Simulation summary

PBEsol0 run on YSc2In2N5 (Imm2), (010) surface, 6.9 Å film finished: computed smallest direct gap = 2.450 eV
PBE0@PBE run on yttrium oxide Y2O3 (R-3c), (0001)-oriented surface, 7.5 Å film finished: computed smallest direct gap = 5.298 eV; vs experiment: bulk Y2O3 (cubic bixbyite, Ia-3): optical gap = 5.71 eV (powder, diffuse reflectance)
rev-vdW-DF2 run on zinc-blende ZnS (F-43m), (110) surface, 5.7 Å film finished: computed smallest direct gap = 2.321 eV; vs experiment: bulk ZnS (β, F-43m): band gap = 3.6 eV (0 K)
vdW-DF-cx run on Na2HgO2 (I4/mmm) finished: computed smallest direct gap = 1.885 eV
DFT (PBEsol) run on WZ InP, (11-20)-oriented surface, 14.7 Å film finished: computed smallest direct gap = 0.962 eV; vs experiment: InP (P63mc): band gap = 1.42 eV (nanostructure, 300 K, photoluminescence)
DFT-LDA run on Ge2Sc2Se5 (P-3m1), sheet, 2 layers finished: computed smallest direct gap = 0.800 eV
HSE06@PBE run on Bi3SbSe2Te4 (Pm) finished: computed smallest direct gap = 0.330 eV
HSE03 run on SnSSe (P3m1), sheet, 3 layers finished: computed smallest direct gap = 1.695 eV
HSE06@PBE run on wurtzite GaAs (P63mc), (11-20) surface, 8.0 Å film finished: computed smallest direct gap = 2.177 eV; vs experiment: bulk GaAs (sphalerite, F-43m): band gap = 1.43 eV (at Γ)
HSE06 hybrid DFT run on α-cristobalite SiO2 (P41212), (100) surface, 10.1 Å film finished: computed smallest direct gap = 3.955 eV; vs experiment: bulk SiO2 (P42/mnm): optical gap = 8.75 eV (single crystal, 290 K, optical absorption threshold)
DFT-LDA run on wurtzite AlAs (P63mc), (10-10)-oriented surface, 6.9 Å film finished: computed smallest direct gap = 1.762 eV; vs experiment: bulk AlAs (F-43m): smallest direct gap = 3.01 eV (300 K)
SCAN run on Mo2S3Se (Cm) finished: computed smallest direct gap = 1.555 eV
DFT-LDA run on GaAlN2 (P3m1), (11-20) surface, 7.9 Å film finished: computed smallest direct gap = 1.995 eV
rev-vdW-DF2 run on SnGeS2 (Pmc21), isolated sheet, 1 layer finished: computed smallest direct gap = 1.508 eV
HSE06@PBE run on Sn4S3Se (Pm), isolated sheet, 2 layers finished: computed smallest direct gap = 1.399 eV; vs experiment: SnS0.75Se0.25 (alloy, orthorhombic, Pnma): smallest direct gap = 1.2 eV (film, UV-Vis transmission)
HSE06@PBE run on alpha-LiFeO2-type LiInO2, (100)-oriented surface, 6.5 Å film finished: computed smallest direct gap = 3.524 eV